Compound, Space group, Case, Theory, Remark, Result, lab value
Al2PAs, Pm, -, DFT-r2SCAN, -, directionally averaged hole effective mass (harmonic mean) 0.310 m₀, -
Li2TaNbO6, R-3, at 8 GPa, HSE06@PBE, -, calculated minimum direct band gap 4.960 eV, -
CsKBr2, R-3m, at 2 GPa, DFT-PBEsol, -, K_0 23 GPa, -
Cs4PF, Pmn21, +4.5% biaxial strain in the (001) plane, DFT-PBEsol, -, longest P–neighbour distance in the first coordination sphere 3.766 angstrom; (001) out-of-plane strain -2.997 %, -
TiMoS4, P-6m2, "(0001) biaxial strain, ε_∥ = +3%, ε_⊥ = 0", r2SCAN+rVV10, doubtful, "near-Fermi-level density of states (DOS, window half-width ≈ 0.2 eV) 0.193 states/eV per atom", -
InGa3Al3N7, Cm, -, DFT-PBEsol, -, average N-site bond length (4 nearest neighbors) 1.957 angstrom, -
HfSnS2Te2, -, "ultrathin sheet, in-plane uniaxial ε = -3%, ⊥ shortest lattice translation", DFT-PBE, doubtful, vacuum work function 5.16 eV, -
t-ZrO2, -, at 7.5 GPa, DFT-PBEsol, -, mean atomic volume 10.6 Å3/atom, ZrO2 (P42/nmc) at ambient pressure: volume 11.13 Å³/atom (diffraction)
SnGeSb4Te8, -, ultrathin sheet, DFT-HSE06, -, calculated minimum direct band gap 0.548 eV, -
Mg2AsBr, R-3m, "biaxial ε_∥ = -0.5%, (10-10) plane", DFT-PBE, -, "strain-induced change in total energy 0.208 meV atom⁻¹; average in-plane normal stress (+ tensile, − compressive) -0.278 GPa", -
TiRuIrAl, P4mm, "biaxial ε_∥ = +2.4%, (110) plane", DFT-PBEsol, -, "strain-induced change in total energy 20.81 meV atom⁻¹; average in-plane normal stress (+ tensile, − compressive) 9.798 GPa", -
FeSbAsS, P4/nmm, -, DFT-PBE, -, formation enthalpy 0.17 eV/atom, -
InAlN2, Pna21, -, PET-MAD-S 1.6+D3(BJ) (machine-learned potential), -, E − E(Cm) -64.66 meV atom⁻¹, -
HfTiO4, R-3m, -, DFT-HSE06, -, calculated bandgap energy 2.99 eV, "HfTiO4 (orthorhombic, Pbcn): optical gap 3.42 eV (film, annealed, indirect allowed transition, XPS Hf:Ti 0.38:0.62, optical absorption)"
SnSiO4, P21, "biaxial ε_∥ = -1.5%, (010) plane", rigid-ion Morse (force field), doubtful: it relaxed to a cell whose proportions differ from the given one's by over 8%, "strain-induced change in total energy 1.034 meV atom⁻¹; average in-plane normal stress (+ tensile, − compressive) -0.810 GPa", -
Ga5AlN6, P31m, "biaxial ε_∥ = -0.75%, (0001) plane", DFT-PBE, -, lattice constant a 5.505 angstrom; cell length c 5.228 angstrom; calculated density 5.563 g/cm^3; mean NN distance 1.932 angstrom; shortest N–neighbor distance in the first coordination shell 1.896 angstrom; longest N–neighbour distance in the first coordination sphere 1.975 angstrom, -